[PBE+D3(BJ)] ZrSe2 (space group #141): density of states N(E) averaged over approximately EF ± 0.2 eV = 0.089 states/eV per atom, energy relative to the P42/nmc phase = -85.47 meV per atom
[r²SCAN+D3(BJ)] MoWP2I2 (space group #26), biaxial ε∥ = -4.5%, (010) plane: first-shell P bond distance (max.) = 2.812 Å, out-of-plane strain ε⊥ for the (010) orientation = 1.733 %
[HSE06@PBE] Rb3Ta2NbO9 (space group P-3m1), on the lattice of K3Ta2NbO9: calculated bandgap energy = 3.67 eV
[SevenNet-l3i5 (machine-learned potential)] ordered Ge0.25Si0.75 (space group #8), uniaxial [100] strain of +1%: volume = 21.3 Å^3/atom
[MACE-MPA-0 (machine-learned potential)] orthorhombic SnTi3, biaxial ε∥ = -1%, (010) plane: E_strain = 1.325 meV per atom, ⟨σ∥⟩ (tension positive) = -1.261 GPa
[SCAN] PdPt4 (space group #166), biaxial ε∥ = -0.8%, (0001) plane: density of states N(E) averaged over approximately EF ± 0.2 eV = 1.681 states/eV per atom
[DFT-LDA] Zr2TiPtSi4 (space group Pm) (remark: doubtful: it includes the strain energy of another functional's geometry): formation energy from the elements = -0.70 eV atom⁻¹
[GGA-PBEsol] Cs3ScCl6 (space group Fm-3m), on the lattice of Rb3ScCl6 (remark: doubtful): effective mass of electrons = 1.60 m0
[GGA-PBEsol] BaCaF2Cl2 (space group R-3m): volume = 23.0 Å^3/atom
[rigid-ion Morse (force field)] ZnCa4O5 (space group #166): compression modulus = 126 GPa
[PET-OMAD-S (machine-learned potential)] AlGa2As3 (space group P3m1): formation energy from the elements = -0.35 eV atom⁻¹
[PET-OMat-S (machine-learned potential)] Ga4AsSb2P (space group #6): G_Hill = 32.03 GPa, aggregate Young's modulus Y (VRH) = 79.87 GPa, Poisson's ratio (Hill) = 0.247, Vickers hardness (empirical model) = 4.836 GPa, polycrystalline longitudinal elastic wave velocity vl = 4.372 km/s, transverse acoustic velocity vT in polycrystalline form = 2.534 km/s
[DFT-LDA] ZnSn2O3 (space group #129), external pressure of 1 GPa: volume = 16.2 Å^3/atom
[PET-OMat-S (machine-learned potential)] AuPd3In4 (space group P3m1): formation energy from the elements = -0.20 eV atom⁻¹
[GGA-PBE] open-framework Si (Si24) (remark: doubtful: it includes the strain energy of another functional's geometry): total energy with respect to the diamond structure = 90.46 meV per atom
[LAK] Pb2Si (space group #44), uniaxial [100] strain of -0.75%: density of states N(E) averaged over approximately EF ± 0.2 eV = 0.193 states/eV per atom, E_strain = 0.247 meV per atom, uniaxial stress σ (positive in tension) = -0.235 GPa
[r2SCAN meta-GGA] WHf3O8 (space group #47) (remark: doubtful: it includes the strain energy of another functional's geometry): formation energy from the elements = -3.24 eV atom⁻¹
[GGA-PBE] GeSSe, two-dimensional (2D) nanosheet, at the lattice parameters of SnSSe (remark: doubtful): conduction band minimum below the vacuum level = 5.93 eV
[DFT-LDA] ordered W0.25Mo0.75Te2 (space group #25) (remark: doubtful: it includes the strain energy of another functional's geometry): formation energy from the elements = -0.23 eV atom⁻¹
[PET-OMat-S (machine-learned potential)] ordered Hf0.5Ti0.5N (space group #123): volume = 10.8 Å^3/atom
[GGA-PBE] AuGaAl2Sb4 (space group Cm): volume = 30.2 Å^3/atom
[PET-MAD-S 1.6+D3(BJ) (machine-learned potential)] CrO3 (space group Ama2), +1.6% biaxial strain in the (010) plane: volume = 14.1 Å^3/atom; vs observed: unstrained CrO3 (Ama2): volume = 14.71 Å³/atom (diffraction)
[revPBE] VInP2Br2 (space group #187), at the lattice parameters of InVP2I2: density of states N(E) averaged over approximately EF ± 0.2 eV = 0.752 states/eV per atom
[HSE06@PBE] Ga2BaAs2 (space group #14), biaxial ε∥ = -1.5%, (010) plane: calculated bandgap energy = 1.74 eV